DFT results

Q: What does BLYP give for cadmium thioindate (CdIn2S4) (Fd-3m)?
A: The lattice parameter a is 11.230 Å.
Measurements on it find a = 10.797 Å (spinel).

Q: What does DFT-LDA give for L12 trinickel silicide?
A: The lattice parameter a is 3.428 Å.
In experiments on Ni3Si (Pm-3m), a = 3.507 Å (Cu3Au type).

Task: estimate the B3LYP result for CeMoO4Cl (Pc).
Answer: lattice parameter a 9.723 Å, unit cell dimension b 5.960 Å, c 7.987 Å and interaxial angle β 90.01 degrees

Q: What does HSE06+D3 give for ZrIr (Pm-3m)?
A: The lattice parameter a is 3.241 Å.
In experiments on it, a = 3.318 Å (B2).

Q: What does DFT (PBEsol) give for Hf3Si2 (P4/mbm)?
A: The lattice parameter a is 6.984 Å and the c is 3.605 Å.
Experimentally, it has a = 6.988, c = 3.675 Å (X-ray diffraction).

Q: What does optB88-vdW give for LuNiC2 (Amm2)?
A: The lattice parameter a is 3.456 Å, the unit cell dimension b is 4.481 Å and the c is 5.972 Å.
Measurements on it find a = 3.451, b = 4.479, c = 5.986 Å (single crystal, 298 K, single-crystal XRD, on the paper's own axes).

Task: estimate the AM05 result for sulvanite (Cu3VS4).
Answer: lattice parameter a 5.344 Å
Experimentally, it has a = 5.391 Å (X-ray diffraction).

Q: What does vdW-DF2 give for sperrylite (platinum diarsenide)?
A: The lattice parameter a is 6.294 Å.
Experiment gives it a = 5.967 Å (pyrite type, X-ray diffraction).

Task: estimate the HSE06+D3 result for Pb4V2O4(Se2O5)(SeO3)4 (Fdd2).
Answer: lattice parameter a 12.229 Å, unit cell dimension b 24.678 Å and c 12.916 Å
Experimentally, it has a = 12.215, b = 25.029 Å (single crystal, 296 K, single-crystal X-ray diffraction, on the paper's own axes).

Task: estimate the r2SCAN0 result for Ag2MoI4O14 (C2/c).
Answer: lattice parameter a 12.609 Å, unit cell dimension b 5.673 Å, c 17.528 Å and interaxial angle β 99.59 degrees

Task: estimate the BLYP result for Ba2In2Se5 (Pbca).
Answer: lattice parameter a 12.836 Å, unit cell dimension b 14.231 Å and c 13.772 Å
When Ba2In2Se5 (Pbca) is measured, a = 12.225, b = 13.657, c = 13.182 Å (diffraction, on the paper's own axes).

Q: What does BLYP give for PtSe2 (P-3m1) (remark: it relaxed far from the starting structure)?
A: The lattice parameter a is 3.820 Å and the c is 10.914 Å.
Experimentally, it has a = 3.732, c = 5.072 Å (CdI2 type).

Q: What does PBE0 give for caesium tin iodide (CsSnI3) (Pnma) (remark: it relaxed far from the starting structure)?
A: The lattice parameter a is 8.908 Å, the unit cell dimension b is 12.451 Å and the c is 8.606 Å.
Experimentally, it has a = 10.35, b = 4.763, c = 17.684 Å (300 K, X-ray diffraction, on the paper's own axes).

Task: estimate the LAK result for alpha-tungsten monoboride.
Answer: lattice parameter a 3.151 Å and c 16.964 Å
When it is measured, a = 3.115, c = 16.92 Å (α-MoB type, tetragonal).

Task: estimate the HSE06+D3 result for yttrium hexaboride (YB6) (Pm-3m).
Answer: lattice parameter a 4.047 Å
Experimentally, it has a = 4.08 Å (CaB6 type).

Task: estimate the r2SCAN+U result for MnGeO3 (Pbca).
Answer: lattice parameter a 5.480 Å, unit cell dimension b 19.335 Å and c 9.270 Å
In experiments on MnGeO3 (Pbca), a = 5.437, b = 19.245, c = 9.228 Å (diffraction, on the paper's own axes).

Q: What does RPBE give for C14 HfAl2?
A: The lattice parameter a is 5.292 Å and the c is 8.763 Å.
Experimentally, it has a = 5.23, c = 8.651 Å (Zn2Mg type).

Task: estimate the rev-vdW-DF2 result for B33 ZrNi (Cmcm).
Answer: lattice parameter a 3.290 Å, unit cell dimension b 9.928 Å and c 4.039 Å
Experimentally, it has a = 3.268, c = 4.101 Å (on the paper's own axes).

Q: What does DFT (PBEsol) give for orthorhombic silicon(IV) sulfide?
A: The lattice parameter a is 6.041 Å, the unit cell dimension b is 9.373 Å and the c is 5.545 Å.
In the lab, SiS2 (Ibam) shows a = 5.564 Å (structure determination, on the paper's own axes).

Q: What does r2SCAN-L give for orthorhombic tritantalum pentanitride?
A: The lattice parameter a is 3.886 Å, the unit cell dimension b is 10.293 Å and the c is 10.322 Å.
In experiments on it, a = 3.893, b = 10.264, c = 10.264 Å (diffraction, on the paper's own axes).

Q: What does r2SCAN-L give for B1 columbium carbide?
A: The lattice parameter a is 4.486 Å.
As measured, NbC (Fm-3m) has a = 4.446 Å (face-centred cubic).

Task: estimate the SCAN result for beta-lithium aluminide.
Answer: lattice parameter a 6.338 Å
In experiments on it, a = 6.37 Å (δ, cubic).

Q: What does revPBE give for Sr2Bi2O5 (Pnma)?
A: The lattice parameter a is 15.292 Å, the unit cell dimension b is 6.262 Å and the c is 7.838 Å.
In the lab, it shows a = 14.293, b = 6.172, c = 7.651 Å (XRD, on the paper's own axes).

Q: What does PBE+U give for nickel hexathiohypodiphosphate (NiPS3) (C2/m)?
A: The lattice parameter a is 5.913 Å, the unit cell dimension b is 10.240 Å, the c is 7.761 Å and the interaxial angle β is 105.74 degrees.
In the lab, it shows a = 5.812 Å (on the paper's own axes).

Q: What does HSE06 hybrid DFT give for mercury chromium selenide (HgCr2Se4) (Fd-3m)?
A: The lattice parameter a is 10.823 Å.
Experiment gives it a = 10.753 Å (cubic).

Task: estimate the DFT (PBE) result for YAG (Y3Al5O12) (Ia-3d).
Answer: lattice parameter a 12.108 Å
Experimentally, it has a = 12 Å (cubic).

Task: estimate the DFT (PBE) result for aragonite (calcium carbonate).
Answer: lattice parameter a 5.817 Å, unit cell dimension b 5.006 Å and c 8.023 Å
Measurements on it find a = 5.742, b = 4.961, c = 7.97 Å (diffraction, on the paper's own axes).

Q: What does r2SCANh give for zirconium triselenide (ZrSe3) (P2_1/m)?
A: The lattice parameter a is 5.495 Å, the unit cell dimension b is 3.773 Å, the c is 9.738 Å and the interaxial angle β is 97.66 degrees.
When it is measured, a = 5.411, b = 3.749, c = 9.44 Å (on the paper's own axes).

Q: What does r2SCAN0 give for sodium β-alumina (NaAl11O17) (P6_3/mmc)?
A: The lattice parameter a is 5.560 Å and the c is 22.452 Å.
Experimentally, it has a = 5.602, c = 22.626 Å (diaoyudaoite, single crystal).

Task: estimate the r2SCAN meta-GGA result for calcium metavanadate (CaV2O6) (C2/m).
Answer: lattice parameter a 10.126 Å, unit cell dimension b 3.641 Å, c 7.143 Å and interaxial angle β 103.56 degrees
Experiment gives CaV2O6 (C2/m) a = 10.049, b = 3.671, c = 7.033 Å (powder XRD, on the paper's own axes).

Task: estimate the r2SCAN+rVV10 result for LiAlSi2O6 (C2/c).
Answer: lattice parameter a 9.463 Å, unit cell dimension b 8.362 Å, c 5.210 Å and interaxial angle β 110.32 degrees
In experiments on it, a = 5.22, b = 8.395, c = 9.099 Å (monoclinic pyroxene (alpha-spodumene), single crystal, 294 K, I2/a setting, single-crystal X-ray diffraction, on the paper's own axes).

Task: estimate the optB86b-vdW result for cubic rubidium tetrahydridoborate (F-43m).
Answer: lattice parameter a 6.884 Å